We ran PBE on Cu3Au-type Pt3Ni and found that its mean density of states in a window of roughly ±0.2 eV centred on E_F is 1.547 states/eV per atom, its mean Fermi velocity ⟨v_F⟩ is 3.175 10⁵ m/s and its maximum spin magnetic moment on a single atom is 0.604 Bohr magnetons. We ran PBE+D3(BJ) on ordered FeS0.25Te0.75 (Pmm2, No. 25) and found that its mean density of states in a window of roughly ±0.2 eV centred on E_F is 0.684 states/eV per atom, its DOS spin polarization near E_F is 1.64 % and its maximum spin magnetic moment on a single atom is 2.022 Bohr magnetons. When A15 niobium-tin (at 9 GPa) is calculated with r²SCAN, the mean density of states in a window of roughly ±0.2 eV centred on E_F is 1.344 states/eV per atom. When NbSSe (P-6m2, No. 187) is calculated with r²SCAN, the mean density of states in a window of roughly ±0.2 eV centred on E_F is 0.866 states/eV per atom. When Sc3RuIr2P3 (Amm2, No. 38) ((010) in-plane biaxial strain of -1%) is calculated with LDA, the mean density of states in a window of roughly ±0.2 eV centred on E_F is 0.509 states/eV per atom, the strain energy is 3.603 meV atom⁻¹ and the ⟨σ_∥⟩ (tension positive) is -4.020 GPa. We ran PBEsol on Li4In2GaSb (R-3m) and found that its mean density of states in a window of roughly ±0.2 eV centred on E_F is 0.312 states/eV per atom. We ran PBEsol on Ti4SiAl3 (Cmmm) and found that its mean density of states in a window of roughly ±0.2 eV centred on E_F is 0.749 states/eV per atom. We ran LDA on MoTaS2Se2 (P-6m2, No. 187) (+4.5% shear deformation between [11-20] and [1-100]) and found that its mean density of states in a window of roughly ±0.2 eV centred on E_F is 0.444 states/eV per atom. We ran PBEsol on ScTi2BiO6 (R3, No. 146) and found that its mean density of states in a window of roughly ±0.2 eV centred on E_F is 0.483 states/eV per atom. We ran rev-vdW-DF2 on silicon diselenide (P63/mmc, No. 194) and found that its mean density of states in a window of roughly ±0.2 eV centred on E_F is 0.437 states/eV per atom and its total energy with respect to the Ibam structure is 408.3 meV atom⁻¹. We ran PBE on Au4MgGe (P-6m2, No. 187) and found that its mean density of states in a window of roughly ±0.2 eV centred on E_F is 0.355 states/eV per atom. We ran r²SCAN+rVV10 on KScPb2O6 (Amm2) (remark: doubtful) and found that its mean density of states in a window of roughly ±0.2 eV centred on E_F is 0.037 states/eV per atom. When yttrium hexaboride (Pm-3m, No. 221) ((111) in-plane biaxial strain of +2.25%) is calculated with r²SCAN, the mean density of states in a window of roughly ±0.2 eV centred on E_F is 0.118 states/eV per atom, the strain energy is 6.053 meV atom⁻¹ and the ⟨σ_∥⟩ (tension positive) is 4.622 GPa. When a 2D sheet of tantalum disulfide is calculated with PBE, the mean density of states in a window of roughly ±0.2 eV centred on E_F is 0.762 states/eV per atom and the average in-plane Young's modulus of the sheet is 103.0 N/m. When Sm2AuAgSb4 (P-4m2, No. 115) is calculated with vdW-DF-cx+U (remark: not the ground state), the mean density of states in a window of roughly ±0.2 eV centred on E_F is 1.692 states/eV per atom, the DOS spin polarization near E_F is 74.55 % and the maximum spin magnetic moment on a single atom is 5.375 Bohr magnetons. When NiCuSnBi (P3m1, No. 156) is calculated with PBE, the mean density of states in a window of roughly ±0.2 eV centred on E_F is 0.444 states/eV per atom. When Zr2NiP (P21/m, No. 11) ((001) in-plane biaxial strain of +2.4%) is calculated with r²SCAN, the mean density of states in a window of roughly ±0.2 eV centred on E_F is 0.716 states/eV per atom. When CrAu4 (I4/m, No. 87) is calculated with PW91, the mean density of states in a window of roughly ±0.2 eV centred on E_F is 0.487 states/eV per atom, the DOS spin polarization near E_F is 27.26 % and the maximum spin magnetic moment on a single atom is 3.347 Bohr magnetons. In experiments on it, the ordered moment is 3.2 μB (Au4X structure, for Cr, literature magnetic measurement). We ran LDA on CoFeSe2 (P-4m2) (on the lattice of MnFeSe2) (remark: doubtful) and found that its mean density of states in a window of roughly ±0.2 eV centred on E_F is 0.587 states/eV per atom and its mean Fermi velocity ⟨v_F⟩ is 2.989 10⁵ m/s. We ran MS2 on MnRuGa2 (P4/mmm, No. 123) and found that its mean density of states in a window of roughly ±0.2 eV centred on E_F is 0.438 states/eV per atom, its mean Fermi velocity ⟨v_F⟩ is 4.365 10⁵ m/s, its DOS spin polarization near E_F is -24.24 % and its maximum spin magnetic moment on a single atom is 2.712 Bohr magnetons. When Nb4MoN5 (R-3m, No. 166) (at 5 GPa) is calculated with r²SCAN (remark: doubtful), the mean density of states in a window of roughly ±0.2 eV centred on E_F is 0.481 states/eV per atom. We ran WC on zinc blende Sn0.5Ge0.5 (remark: doubtful) and found that its mean density of states in a window of roughly ±0.2 eV centred on E_F is 0.044 states/eV per atom. We ran PBEsol on PbOsPAs (P3m1, No. 156) and found that its mean density of states in a window of roughly ±0.2 eV centred on E_F is 0.624 states/eV per atom and its mean Fermi velocity ⟨v_F⟩ is 4.665 10⁵ m/s. When Fe3Ni2 (P4/mmm, No. 123) is calculated with PBE (remark: doubtful), the mean density of states in a window of roughly ±0.2 eV centred on E_F is 0.683 states/eV per atom and the DOS spin polarization near E_F is -37.85 %. When LiMnS2 (R-3m, No. 166) ((10-10) in-plane biaxial strain of -2.25%) is calculated with r²SCAN (remark: not the ground state), the mean density of states in a window of roughly ±0.2 eV centred on E_F is 0.367 states/eV per atom, the mean Fermi velocity ⟨v_F⟩ is 3.435 10⁵ m/s, the DOS spin polarization near E_F is 100 % and the maximum spin magnetic moment on a single atom is 3.901 Bohr magnetons. When KScPb2Se6 (Amm2, No. 38) is calculated with PBEsol, the mean density of states in a window of roughly ±0.2 eV centred on E_F is 0.196 states/eV per atom. We ran PBEsol on cubic strontium cobaltite ((111) in-plane biaxial strain of +2%) and found that its mean density of states in a window of roughly ±0.2 eV centred on E_F is 0.678 states/eV per atom, its DOS spin polarization near E_F is -74.34 %, its maximum spin magnetic moment on a single atom is 1.830 Bohr magnetons, its strain energy is 8.688 meV atom⁻¹ and its ⟨σ_∥⟩ (tension positive) is 6.484 GPa. When unstrained SrCoO3 (cubic perovskite, Pm-3m) is measured, the ordered moment is 2.1 μB (polycrystal, for Co, electrochemical synthesis). When Nb2CuAl (Pmmm) (-0.5% biaxial strain in the (001) plane) is calculated with LDA, the mean density of states in a window of roughly ±0.2 eV centred on E_F is 0.647 states/eV per atom. We ran PBE on MgCuO2 (P4/nmm, No. 129) (remark: doubtful) and found that its mean density of states in a window of roughly ±0.2 eV centred on E_F is 0.320 states/eV per atom. When Sn2NbSe3Te3 (P3m1) is calculated with PBE+D3(BJ), the mean density of states in a window of roughly ±0.2 eV centred on E_F is 0.597 states/eV per atom. We ran PBE on barium iron niobate (P4/mmm, No. 123) (remark: not the ground state) and found that its mean density of states in a window of roughly ±0.2 eV centred on E_F is 0.229 states/eV per atom, its DOS spin polarization near E_F is -47.73 % and its maximum spin magnetic moment on a single atom is 3.654 Bohr magnetons. When RuNiAg (Fmm2) (on the lattice of RuNiCu) is calculated with AM05, the mean density of states in a window of roughly ±0.2 eV centred on E_F is 1.338 states/eV per atom and the mean Fermi velocity ⟨v_F⟩ is 2.739 10⁵ m/s.